With DFT (r2SCAN), we obtain for the (101) surface of Li10Au3Zn4GaAl2As10 (C2) a surface energy of 0.54 J/m2.
Experiment gives VLiS2 (P-3m1) a volume of 15.19 Å³/atom (diffraction). With DFT (r2SCAN), we obtain for VLiS2 (R3m, no. 160) a volume of 15.0 Å³/atom.
As measured, MoSrO3 (Pm-3m) has a formation enthalpy of -306 kcal/mol (298 K). With DFT (r2SCAN), we obtain for cubic MoSrO3 an energy of formation of -2.65 eV/atom.
With a fit to the RPA's screening (on r²SCAN's bands), we obtain for NbTiO3N (P21, no. 4) an inverse range of the screening of 1.49 Å⁻¹.
With DFT (PBEsol), we obtain for the (105) surface of Mo3Tc4RuAl2 (P4/mmm) a surface energy of 2.82 J/m2.
Calculations on SbSe2 (P-3m1, no. 164) with r²SCAN+rVV10 yield a volume of 26.5 Å³/atom.
In experiments on MoZnO4 (P-1), the volume is 14.27 Å³/atom (diffraction). With DFT (r2SCAN), we obtain for MoZnO4 (I-4, no. 82) a volume of 25.0 Å³/atom.
With r²SCAN+U, we obtain for SnNiNa2O4 (C2/m, no. 12) (remark: the magnetic order is undecided) a largest atomic moment of 1.70 μB, a magnetisation of 0.17 T and a lead of parallel spins over the best other order of -2 meV per magnetic atom.
Calculations on the (10-11) face of AlInS3 (P61, no. 169) with DFT (r2SCAN) yield a surface energy of 0.49 J/m2.
With r²SCAN+rVV10, we obtain for HgIn6Te4 (P-1) a spin polarisation of the current, negative for the minority spin of 0.00 %, a root-mean-square Fermi velocity of 7.17 10⁵ m/s, a lowest plasma frequency of any direction of 3.32 eV, a resistivity times mean free path of 28.8 10⁻¹⁶ Ω m², a resistivity times mean free path, along the best axis of 24.1 10⁻¹⁶ Ω m² and a resistivity times mean free path, along the worst axis of 34.7 10⁻¹⁶ Ω m².
With HSE06 with spin-orbit coupling where it matters, at 300 K, we obtain for CdNa4P2 (Cc, no. 9) (carriers: electrons) a density-of-states mass of the electrons in HSE06 of 0.12 mₑ.
With r²SCAN+U, we obtain for RaCr2VO6 (Cmc21) (temperature: 300) (remark: without scattering by spins) a lattice thermal conductivity in its best direction at 300 K by the Boltzmann equation in r2SCAN+U of 11.89 W/(m K), a mean lattice thermal conductivity with one isotope of each element at 300 K by the Boltzmann equation in r2SCAN+U of 8.78 W/(m K), a lattice thermal conductivity along a at 300 K by the Boltzmann equation in r2SCAN+U of 11.89 W/(m K), a lattice thermal conductivity along b at 300 K by the Boltzmann equation in r2SCAN+U of 11.10 W/(m K) and a lattice thermal conductivity along c at 300 K by the Boltzmann equation in r2SCAN+U of 3.23 W/(m K).
With at 0 K, r²SCAN, we obtain for MgCaLiNaP2 (P3m1, no. 156) a largest clamped Pockels coefficient r of 1.11 pm/V, a clamped n³r in the best direction of 21.2 pm/V and a largest clamped n³r over the permittivity along the field of 1.43 pm/V.
Calculations on V3Bi2K3O12 (C2/c, no. 15) with DFT (r2SCAN) yield a net moment of 0.00 μB/atom.
Calculations on Au3K2 (Immm, no. 71) with DFT (r2SCAN) yield a resistivity at 300 K of a square wire 8 nm wide in r2SCAN of 20.3 μΩ cm.
Calculations on TiHf7O16 (P1, no. 1) with G0W0@r²SCAN, with spin-orbit coupling where it matters, averaged at 300 K, over all directions yield a mean hole mass by G0W0 of 2.39 mₑ.
Calculations on Bi2FeScO6 (P21) with r²SCAN+U yield a largest atomic moment of 3.93 μB, a magnetisation of 0.00 T and a lead of parallel spins over the best other order of -46 meV per magnetic atom.
Calculations on AlBeSiO3N (Pm, no. 6) with DFT (r2SCAN) yield a density of 3.00 g/cm³ and a cohesive energy of 6.25 eV/atom.
Calculations on Nb2MoB2C2 (R-3m) with rev-vdW-DF2 yield a net moment of 0.00 μB/atom.
With r²SCAN with spin-orbit coupling, we obtain for TlSbTe2 (R-3m, no. 166) an inversion energy by r2SCAN (negative if inverted) of -0.04 eV.
Calculations on Be2B2O5 (Cmc21, no. 36) (temperature: 300) with DFT (r2SCAN) yield a lattice thermal conductivity in its best direction at 300 K by the Boltzmann equation in r2SCAN of 100.67 W/(m K), a mean lattice thermal conductivity with one isotope of each element at 300 K by the Boltzmann equation in r2SCAN of 61.35 W/(m K), a share of the heat-carrying phonons' scattering that is by four-phonon collisions at 300 K by the Boltzmann equation in r2SCAN of 5.0 %, a free path beyond which half of the heat is carried at 300 K by the Boltzmann equation in r2SCAN of 74.4 nm, a lattice thermal conductivity along a at 300 K by the Boltzmann equation in r2SCAN of 100.67 W/(m K) and a lattice thermal conductivity along b at 300 K by the Boltzmann equation in r2SCAN of 47.94 W/(m K).
With DFT (r2SCAN), we obtain for the (011) face of Al2GaScO6 (Pna21, no. 33) a surface energy of 1.34 J/m2.
Calculations on Sn3LaNaTe5 (R3m, no. 160) (temperature: 600, bands: hse06, carriers: electrons, doping: 19) with perturbation theory (r²SCAN) yield an electronic permittivity, as AMSET was given it of 15.4.
When TlScS2 (P63/mmc) is measured, the band gap is 1.51 eV (optical). Calculations on TlScS2 (P63/mmc) with DFT (r2SCAN) yield a calculated band gap of 1.20 eV.